Computed values

formula & symmetry & theory & volume [Å³ per atom] & observed \\
\hline
Cu4AgNi3 & No. 25 & PBEsol & 11.6 & - \\
VHf4S8Se2 & No. 8 & r2SCAN+D3(BJ) & 22.1 & - \\
Au4Rh & No. 87 & PET-OMat-S (machine-learned potential) & 17.1 & - \\
In5AgMg4 & No. 123 & r2SCAN & 22.2 & - \\
CuLaSTe & No. 14 & HSE06 & 23.7 & volume = 23.46 Å³/atom (153 K, diffraction) \\
Rb2PdI6 & Fm-3m & BLYP & 47.3 & volume = 38.87 Å³/atom (diffraction) \\
Hf2In4Ga & P4/mbm & PBEsol & 21.6 & - \\
Ga3CdZn2V & No. 12 & r2SCAN+SOC & 16.6 & - \\
IrCoNi2Al4 & Pmm2 & PBEsol & 12.1 & - \\
AlCd2AgTe4 & No. 121 & HSE06 & 33.0 & - \\
Sn2BaO3 & No. 15 & MACE-MPA-0 (machine-learned potential) & 22.1 & - \\
LaCeCoNiN & Imma & PBEsol & 17.6 & - \\